Within PBEsol, Sb_Sc (site 1 of 3) in BiInOSc₄ (P2₁/m) (on 1 of 16 sublattice sites) is found to have a substitution energy of 1.27 eV.

Within r2SCAN, a (100)-cut slab of Al₃MoTi₂ (slab thickness of about 8 Å, indexed in the ordered cell, Al atoms nearest the surface replaced with Ga) is found to have an E_vac − E_F of 4.06 eV.

Pb_Al in ordered Ga₀.₈Al₀.₂As₀.₂Sb₀.₈ (R3m) (on 1 of 4 sublattice sites) was studied in PBEsol, where its substitution energy equals 1.22 eV.

Within PBEsol, Rh2CoAl (P3m1) is found to have a volume of 12.7 Å3/atom.

Within r2SCAN+rVV10, CsI₆NbRb (F4̄3m) (remark: doubtful: it includes the strain energy of another functional's geometry) is found to have an energy relative to the composition-weighted average of Cs₂NbI₆ and Rb₂NbI₆ in their Fm3̄m forms of 0.652 meV/atom.

Pb_Mg in magnesium orthogermanate (Mg₂GeO₄) (Fd3̄m) (on 1 of 16 sublattice sites) was studied in optB88-vdW (remark: doubtful: it includes the strain energy of another functional's geometry), where its substitution energy equals 6.47 eV.

Mn_Sc in orthorhombic perovskite scandium aluminate (on 1 of 8 sublattice sites) was studied in HSE06 (remark: doubtful: it includes the strain energy of another functional's geometry), where its substitution energy equals 5.47 eV.

Al₂Ni₂Si₂TaTi (Pmm2) was studied in SCAN+rVV10, where its density of states within about 0.4 eV of the Fermi energy equals 0.640 states/eV per atom.

Ba₄Br₅Sb (C2/m) was studied in r2SCAN+D4, where its computed widest gap in the density of states around E_F equals 1.986 eV and its computed energy gap between occupied and unoccupied states equals 1.986 eV.

Cu₂Ir₃Rh₂ (Imm2) was studied in PBEsol, where its volume equals 13.2 Å3/atom.

Within PBEsol, CuPt₅ (C2/m) is found to have a density of states within about 0.2 eV of the Fermi energy of 1.171 states/eV per atom.

Within PBEsol, CuFeO₃ (R3̄) (remark: not the ground state) is found to have a magnetic moment per atom of 0.56 μB/atom.

Ba substituting for La in Mg2LaNbN4 (Pmn21) (1 in 4) was studied in DD-RSH-CAM, where its computed widest gap in the density of states around E_F equals 2.562 eV, its computed energy gap between occupied and unoccupied states equals 0.879 eV, its net spin magnetization integrated over the cell equals 1 μ_B and its largest on-site spin moment equals 0.322 μ_B.

CoIr₃ (I4/mmm) was studied in r2SCAN, where its volume equals 13.6 Å3/atom.

Hg_Cd (next to 3 S and 1 Se) in Cd₃Mg₃S₂Se₄ (P3m1) (on 1 of 12 sublattice sites) was studied in vdW-DF-C09 (remark: doubtful: it includes the strain energy of another functional's geometry), where its substitution energy equals 0.57 eV.

As₃B₅PSb (R3m) was studied in MS-PBEl, where its electron effective mass equals 0.31 m_e.

Within r2SCAN, the (110) Ge₄Hf₄Ni surface (C2/m) (6.9 Å thick film) is found to have a surface energy γ of 2.12 J/m².

CoRu₃Sc₄ (I4/mmm) was studied in HSE06, where its density of states within about 0.4 eV of the Fermi energy equals 0.480 states/eV per atom.

Within optPBE-vdW, Fe₅NiPt₄ (Pmmm) is found to have a magnetic moment per atom of 1.59 μB/atom.

Within r2SCAN, the (110) surface of W3Cr (Fm-3m) (8.7 Å film) is found to have a ⟨d_NN⟩ of 2.596 Å, a distance between the top and bottom atomic planes of the slab of 6.555 Å and a closest atom–atom distance of 2.546 Å.

HfTi3As2P2 (P3m1) was studied in PET-MAD-S 1.6 (machine-learned potential), where its lowest zone-center optical phonon frequency (negative if imaginary) equals 102.7 cm^-1.

Hf₂Sn (I4/mcm) was studied in PBEsol, where its c44 equals 82.43 GPa, its isotropic Poisson ratio (VRH) equals 0.267, its v_L (polycrystal) equals 4.207 km s⁻¹, its speed of sound (shear waves, polycrystal) equals 2.373 km s⁻¹ and its Debye temperature from elastic constants equals 282.6 K.

Within MACE-MPA-0 (machine-learned potential), neutral V_Si in Pd₈SSi₂ (P1̄) (33-atom cell, chemical potentials of the pure elements) (remark: doubtful: it relaxed to a cell whose proportions differ from the given one's by over 8%) is found to have an E_form of 2.53 eV.

Within LDA, Cl_Se (3-fold site) in As₂SSe₂ (C2/m) (on 1 of 12 sublattice sites) (remark: doubtful: it includes the strain energy of another functional's geometry) is found to have a substitution energy of -0.30 eV.

the (100) Co₂NiTa surface (I4̄m2) (3.6 Å thick film) was studied in vdW-DF-cx, where its magnetic moment per atom equals 0.17 μB/atom.

CdNi₆O₈Sr (Pm3̄) was studied in PBEsol, where its ΔH_f equals -1.12 eV atom⁻¹.

the (101̄1) AgPd₂Y₄ surface (R3̄m) (12.6 Å thick film) was studied in HISS, where its E_vac − E_F equals 2.93 eV.

the (100) Al₄Ge₂La₂Ni surface (I4/mmm) (8.5 Å thick film) was studied in HISS+SOC, where its E_vac − E_F equals 3.56 eV.

Measurements on Na2NiO2 (Cmc21) find a = 2.82, b = 10.14, c = 8.28 Å (diffraction, on the paper's own axes). Within r2SCAN, Na₂NiO₂ (Cmc2₁) is found to have an a-axis length of 2.806 Å, a b-axis length of 10.01 Å and a length of lattice vector c of 8.277 Å.

Within r2SCAN+D3(BJ)-ATM, a two-dimensional (2D) nanosheet of BrClZr (P2₁/m) (1L) is found to have a m_h* (harmonic average over directions) of 0.986 m_e.

Within r2SCAN, the (100) surface of InAl2As3 (Pmn21) (8.2 Å film) is found to have a valence band maximum below the vacuum level of 5.52 eV.

Pb_In (6-fold site) in hexagonal zinc indium sulfide (P3̄m1) (on 1 of 12 sublattice sites) was studied in vdW-DF2 (remark: doubtful), where its computed energy gap between occupied and unoccupied states equals 0.000 eV.